Calculated properties

Crystal	Space group	Case	Method	Remark	top zone-centre optical mode [cm-1]	expt.
Sc₂SbPO₆	R3m	-	PBEsol	without LO-TO splitting	801	-
TiRu2Ni	P4/mmm	-	LDA	without LO-TO splitting	269	-
K₆Bi₂SC₄O₁₆	Fd3̄	-	PBEsol	without LO-TO splitting	1346	-
Ag₂TlFeS₄	I4̄	-	PET-OMat-S (machine-learned potential)	without LO-TO splitting	315	-
CaOF	C2/m	-	PBEsol	without LO-TO splitting	904	-
Mg3Cd2HgSe6	P3m1	-	PET-OMat-S (machine-learned potential)	without LO-TO splitting	291	-
Cd2SnS2Te	I4/mmm	-	PET-MAD-S 1.6 (machine-learned potential)	without LO-TO splitting	282	-
ordered Sn₀.₁₈₇₅Ge₀.₇₅Si₀.₀₆₂₅	R3m	-	PBEsol	without LO-TO splitting	367	-
AlGaN2	P3m1	-1.2% uniaxial strain along [0001]	PBEsol	without LO-TO splitting	710	-
BaC₂	C2/m	-	PBEsol	without LO-TO splitting	1852	BaC2 (I4/mmm): highest zone-centre phonon = 1833 cm⁻¹ (Raman)
YRh₂B₂C	I4/mmm	at 20 gigapascals	r2SCAN	without LO-TO splitting	1404	-
CaCoNiGe₂	P4₂/mmc	-	PBEsol	without LO-TO splitting	284	-